Calculated properties

Compound, Symmetry, Case, observed, Method, Remark, Result
KDyO2, R-3m, -, -, GW (G₀W₀@r2SCAN), 4f levels left out, calculated band gap 6.4 eV
diyttrium carbide electride, -, -, -, r²SCAN, -, net magnetic moment 0.1 μB per atom
HfGeSe, P4/nmm, (001) surface, -, r²SCAN, -, adsorption energy of F by r2SCAN -0.981 eV
Hg₇Cd₂₄PdTe₃₂, "P2, #3", -, -, r2SCAN+rVV10, -, formation energy -0.4 eV per atom
Pb₂GeTeSe₂(112̄0) surface, "P3m1, #156", -, -, RPBE, relaxed again to a volume 10% larger than its try's, adsorption energy of H by RPBE 0.76 eV
A15 Mo₃Al, -, "neutral vacant Mo site, Mo-rich", -, r²SCAN, -, formation energy 3.5 eV
orthorhombic CaMoO₃, -, -, -, PBEsol, -, net magnetic moment 0.0 μB per atom
AlAsO3, R-3, (0001) surface, -, band alignment in G0W0 (on r2SCAN's bands), -, ionisation energy by G0W0 at the most stable face 7.60 eV; electron affinity by G0W0 1.14 eV
tetragonal scheelite bismuth vanadate, -, -, -, r2SCAN+rVV10, -, formation energy -2.2 eV per atom
Ca₂Fe₇O₁₁(101̄) surface, "C2/m, #12", -, -, r2SCAN+rVV10, -, surface energy 1.8 J/m²
BaZrN₂, "P4/nmm, #129", neutral vacant N site, -, r2SCAN with the RPA's correction, -, energy of a vacancy of N with the RPA's correction 3.20 eV
CdZn₃Se₄, "P4̄3m, #215", -, -, r2SCANh, -, volume 24 Å³ per atom
Au₂AlBO₄(213) surface, "I4̄, #82", -, -, r²SCAN, perhaps lowered by a distortion, surface energy 0.2 J/m²
Re2Al, I4/mmm, (103) surface, -, PBEsol, -, surface energy 3.0 J/m²
Ag₂CdSiSeS₃, "Cm, #8", -, -, "an optimally tuned hybrid (PBE-based, with a spin-orbit correction)", -, "calculated excess of the least direct gap over the band gap, by the optimally tuned hybrid 0.14 eV"
Pb4Ti3TeO13, R3m, -, -, r2SCAN+U, -, formation energy -2.2 eV per atom
Heusler Ni₂ZrGa, -, no spin, Ni2ZrGa (Fm-3m): volume = 14.21 Å³/atom (diffraction), r²SCAN, -, volume 14 Å³ per atom
clinopyroxene calcium magnesium metasilicate, -, -, -, HSE06, -, calculated least direct gap 7.01 eV
TaWB, Cm, (010) surface, -, r²SCAN, -, adsorption energy of whole H2O in r2SCAN -0.84 eV
Mo2Co3Si, P63/mmc, -, -, PBEsol, -, shear modulus 159 GPa; Young's modulus 404 GPa
Ba3ZnB5O10(PO4), Pmn21, -, -, r2SCAN+rVV10, -, net magnetic moment 0.0 μB per atom
carlfriesite (CaTe₃O₈), -, -, -, "derived from HSE06, and from the study of self-trapping (r2SCAN+rVV10, with the carrier's self-interaction removed)", -, calculated band gap less the depth of the self-trapped hole's level 2.41 eV
SnGeO₄, "Cmmm, #65", -, -, r²SCAN, -, elongation of the equilibrium shape 1.17; flatness of the equilibrium shape 1.03; share of the equilibrium shape on its main form of face 19 %; mean surface energy of the equilibrium shape 1.416 J/m²; formation energy of a 5 nm particle -1.675 eV per atom; sphericity of the equilibrium shape 0.96
BiCuS, "Pnma, #62", -, -, HSE06, -, calculated band gap 0.4 eV
A15 Ta₃Au(210) surface, "Pm3̄n, #223", -, -, r2SCAN+rVV10, -, surface energy 2.9 J/m²
Y₁₂Pd₅In, "Immm, #71", -, -, r²SCAN, -, volume 26 Å³ per atom
TiGeSb, P4/nmm, -, "volume = 18.76 Å³/atom (295 K, diffraction)", r2SCAN+rVV10, -, volume 19 Å³ per atom
MoAl2, Cmcm, -, -, r²SCAN, -, density 5.53 g/cm³; energy above competing phases 33 meV/atom; cohesive energy 4.60 eV/atom; states at Fermi level 0.28 per eV per atom
YbNiSb, F-43m, -, -, HSE06, -, calculated band gap 0.0 eV
Ba₆La₂Ga₄O₁₅(111̄) surface, "Cc, #9", -, -, r²SCAN, with the H2O split, adsorption energy of H2O -1.80 eV
Ca₂Pd₃Cu(123̄2) surface, "R3̄m, #166", -, -, r2SCAN+rVV10, -, surface energy 1.4 J/m²
AlZr₇N₈, "Fm3̄m, #225", -, -, r²SCAN, -, bulk modulus 261 GPa